Calculated properties

[DFT-r2SCAN] trigonal Pd7Fe2 [P-31m]: maximum local magnetic moment = 3.46 Bohr magnetons, magnetisation μ0M = 0.79 T, magnitude of the spin polarization at the Fermi level = 62 %, energy change from FM to the most stable non-FM ordering = 46 meV per magnetic atom
[DFT-r2SCAN] monoclinic Pt11Ni3 [P2/m] (remark: the magnetic order is undecided): maximum local magnetic moment = 1.13 Bohr magnetons, magnetisation μ0M = 0.00 T, magnitude of the spin polarization at the Fermi level = 0.00 %, energy change from FM to the most stable non-FM ordering = -2 meV per magnetic atom
[DFT-r2SCAN] Mg11Zn4TiS16 [Fmm2] (remark: the magnetic order is undecided): maximum local magnetic moment = 1.37 Bohr magnetons, magnetisation μ0M = 0.04 T, magnitude of the spin polarization at the Fermi level = 85 %, energy change from FM to the most stable non-FM ordering = 2 meV per magnetic atom
[r²SCANh] triclinic V5O9 [P-1] (remark: the magnetic order is undecided): maximum local magnetic moment = 1.42 Bohr magnetons, magnetisation μ0M = 0.00 T, energy change from FM to the most stable non-FM ordering = -1 meV per magnetic atom
[DFT-r2SCAN] monoclinic AlPt6Co3Nb20 [Pm] (remark: the magnetic order is undecided): maximum local magnetic moment = 1.47 Bohr magnetons, magnetisation μ0M = 0.08 T, magnitude of the spin polarization at the Fermi level = 6 %, energy change from FM to the most stable non-FM ordering = 1 meV per magnetic atom
[DFT-r2SCAN] trigonal Al3FeNbSc [P-3m1]: maximum local magnetic moment = 2.52 Bohr magnetons, magnetisation μ0M = 0.10 T, magnitude of the spin polarization at the Fermi level = 11 %, energy change from FM to the most stable non-FM ordering = -53 meV per magnetic atom
[DFT-HSE06] monoclinic Mn2Mg7O10 [C2] (remark: the magnetic order is undecided): maximum local magnetic moment = 4.11 Bohr magnetons, magnetisation μ0M = 0.00 T, energy change from FM to the most stable non-FM ordering = 0.0 meV per magnetic atom
[DFT-r2SCAN] Cu2V2O7 [Fdd2]: maximum local magnetic moment = 0.65 Bohr magnetons, magnetisation μ0M = 0.00 T, energy change from FM to the most stable non-FM ordering = -10 meV per magnetic atom; vs expt.: ordered moment = 0.93 μB (for Cu, neutron diffraction)
[DFT-r2SCAN] monoclinic Al5Mo2TiSi [C2]: maximum local magnetic moment = 0.34 Bohr magnetons, magnetisation μ0M = 0.06 T, magnitude of the spin polarization at the Fermi level = 24 %, energy change from FM to the most stable non-FM ordering = 7 meV per magnetic atom
[r²SCAN+rVV10] monoclinic Tc9CrAs19Te [Pm]: maximum local magnetic moment = 2.21 Bohr magnetons, magnetisation μ0M = 0.13 T, magnitude of the spin polarization at the Fermi level = 57 %, energy change from FM to the most stable non-FM ordering = -16 meV per magnetic atom
[r²SCAN+rVV10] tetragonal BiAu2YLa4 [I4/mcm]: maximum local magnetic moment = 0.08 Bohr magnetons, magnetisation μ0M = 0.04 T, magnitude of the spin polarization at the Fermi level = 33 %, energy change from FM to the most stable non-FM ordering = 7 meV per magnetic atom
[DFT-r2SCAN] orthorhombic Os3FeMn [Cmcm]: maximum local magnetic moment = 2.88 Bohr magnetons, magnetisation μ0M = 0.00 T, magnitude of the spin polarization at the Fermi level = 0.00 %, energy change from FM to the most stable non-FM ordering = -195 meV per magnetic atom
[DFT-r2SCAN] monoclinic RuYCaSrO6 [Pc]: maximum local magnetic moment = 1.60 Bohr magnetons, magnetisation μ0M = 0.00 T, energy change from FM to the most stable non-FM ordering = -29 meV per magnetic atom
[DFT-r2SCAN] hexagonal Zr4Sc9RbO2 [P-6m2] (remark: the magnetic order is undecided): maximum local magnetic moment = 0.49 Bohr magnetons, magnetisation μ0M = 0.10 T, magnitude of the spin polarization at the Fermi level = 17 %, energy change from FM to the most stable non-FM ordering = 0.0 meV per magnetic atom
[r²SCAN+U] monoclinic Mo5WSm6O18 [P21] (remark: 4f moments left out): maximum local magnetic moment = 1.68 Bohr magnetons, magnetisation μ0M = 0.00 T, energy change from FM to the most stable non-FM ordering = -72 meV per magnetic atom
[DFT-r2SCAN] cubic Ga2CuFe [Fm-3m]: maximum local magnetic moment = 2.18 Bohr magnetons, magnetisation μ0M = 0.00 T, magnitude of the spin polarization at the Fermi level = 0.00 %, energy change from FM to the most stable non-FM ordering = -84 meV per magnetic atom
[DFT-r2SCAN] orthorhombic Al3CoNb2 [Pmna]: maximum local magnetic moment = 0.96 Bohr magnetons, magnetisation μ0M = 0.00 T, magnitude of the spin polarization at the Fermi level = 0.00 %, energy change from FM to the most stable non-FM ordering = -10 meV per magnetic atom
[DFT-r2SCAN] monoclinic Mg7GdSr7LiO16 [Pm] (remark: the magnetic order is undecided): maximum local magnetic moment = 6.87 Bohr magnetons, magnetisation μ0M = 0.20 T, energy change from FM to the most stable non-FM ordering = 0.0 meV per magnetic atom
[DFT-r2SCAN] monoclinic Cr2Y2C3 [C2/m]: maximum local magnetic moment = 1.60 Bohr magnetons, magnetisation μ0M = 0.00 T, magnitude of the spin polarization at the Fermi level = 0.00 %, energy change from FM to the most stable non-FM ordering = -45 meV per magnetic atom
[r²SCAN+rVV10] orthorhombic Ba(O2)2 (barium superoxide) [Immm]: maximum local magnetic moment = 0.34 Bohr magnetons, magnetisation μ0M = 0.28 T, magnitude of the spin polarization at the Fermi level = 100 %, energy change from FM to the most stable non-FM ordering = 8 meV per magnetic atom
[r²SCANh] triclinic Fe6Y17SbO36 [P1] (remark: the magnetic order is undecided): maximum local magnetic moment = 3.72 Bohr magnetons, magnetisation μ0M = 0.44 T, energy change from FM to the most stable non-FM ordering = 1 meV per magnetic atom
[DFT-r2SCAN] Cr3Se4 [Fd-3m]: maximum local magnetic moment = 3.40 Bohr magnetons, magnetisation μ0M = 0.78 T, magnitude of the spin polarization at the Fermi level = 100 %, energy change from FM to the most stable non-FM ordering = 68 meV per magnetic atom; vs expt.: Cr3Se4 (C2/m): ordered moment = 4 μB (for Cr, 4.2 K, Cr I site)
[DFT-r2SCAN] spinel Mn3ZnLi2O8: maximum local magnetic moment = 2.46 Bohr magnetons, magnetisation μ0M = 0.78 T, energy change from FM to the most stable non-FM ordering = 2 meV per magnetic atom; vs expt.: LiZn0.5Mn1.5O4 (alloy, spinel): ordered moment = 1.98 μB (powder, for Mn, 1.5 K, neutron diffraction), saturation moment per atom = 0.606 μB (4.2 K)
[r²SCAN+U] triclinic PtNiO3 [P-1] (remark: the magnetic order is undecided): maximum local magnetic moment = 1.66 Bohr magnetons, magnetisation μ0M = 0.46 T, energy change from FM to the most stable non-FM ordering = 0.0 meV per magnetic atom